With HSE06 hybrid DFT, we obtain for MgCuP (Pnma) a theoretical VBM–CBM gap of 0.51 eV.

Calculations on ordered AlP₀.₅Sb₀.₅ (R3m) (+1.2% shear, axes [11̄00] and [112̄0]) with HSE06@PBE yield a theoretical VBM–CBM gap of 0.91 eV.

Calculations on ordered W₀.₇₅Mo₀.₂₅Se₂ (P6̄m2) with r2SCAN meta-GGA (remark: doubtful: it includes the strain energy of another functional's geometry) yield an enthalpy of formation of -0.64 eV per atom.

With DFT (PBE), we obtain for ordered PdGe₀.₅Si₀.₅ (P2₁/m) (lattice parameters set to Ni₂GeSi values) a mean density of states in a window of roughly ±0.2 eV centred on E_F of 0.216 states/eV per atom.

Calculations on tetragonal perovskite barium titanate ([100] axis strained uniaxially by -0.5%) with rigid-ion Morse (force field) (remark: doubtful) yield a strain energy of 0.135 meV atom⁻¹ and a σ (uniaxial, tension positive) of -0.667 GPa.

Calculations on RuCu₂Al (Fm3̄m) with PET-OMat-S (machine-learned potential) yield a lowest q = 0 optical phonon frequency ν_opt (minus sign if imaginary) of 177.1 cm-1.

With GFN1-xTB (tight binding), we obtain for ordered Si₀.₅Ge₀.₅ (P6̄m2) (+2.4% (101̄0) biaxial strain, out-of-plane dimension fixed) a strain energy of 14.11 meV atom⁻¹ and an average in-plane normal stress (+ tensile, − compressive) of 3.798 GPa.

Experiment gives unstrained In0.5Ga0.5P (CuPt-ordered, R3m) a band gap of 1.85 eV (298 K, ordered alloy, smallest gap observed). With HSE06@PBE, we obtain for CuPt-ordered In₀.₅Ga₀.₅P (R3m) (biaxially strained by +1.5% in the (0001) plane) a theoretical direct band gap of 1.306 eV.

Calculations on Cd₃SeTe₂ (P3m1) ([11̄00] axis strained uniaxially by +0.5%) with PET-MAD-S 1.6 (machine-learned potential) yield a V/N of 33.1 Å^3/atom.

Calculations on B6N5As (R32) with rVV10 yield a reciprocal of the direction-averaged inverse hole effective mass of 0.432 m0, a Voigt–Reuss–Hill shear modulus of 65.85 GPa, a VRH Young's modulus of 164.8 GPa, an elastic stiffness constant C11 of 669.5 GPa and an elastic stiffness constant C12 of 179.3 GPa.

Calculations on CuAu-ordered In₀.₅Ga₀.₅Sb with PBEsol+D3(BJ) yield a V/N of 30.3 Å^3/atom.

Calculations on LiBeAs (P4/nmm) ([100] axis strained uniaxially by +1%) with GW (G0W0@PBE) yield a theoretical VBM–CBM gap of 1.55 eV.

With HSE06@PBE, we obtain for Pb₂ZrSnO₆ (Amm2) (biaxially strained by -2% in the (001) plane) a theoretical VBM–CBM gap of 3.42 eV.

Calculations on CuIn (R3̄m) with DFT (PBEsol) yield a mean density of states in a window of roughly ±0.2 eV centred on E_F of 0.368 states/eV per atom and a mean Fermi velocity ⟨v_F⟩ of 11.83 10⁵ m/s.

With rev-vdW-DF2, we obtain for ReSSe (P3̄m1) (+2% (0001) biaxial strain, out-of-plane dimension fixed) a mean density of states in a window of roughly ±0.2 eV centred on E_F of 0.696 states/eV per atom.

In experiments on unstrained Cu2Sb (P4/nmm), the volume is 16.28 Å³/atom (diffraction). With r2SCAN+SOC, we obtain for cuprostibite (dicopper antimonide) ([110] axis strained uniaxially by -1.5%) a V/N of 16.1 Å^3/atom.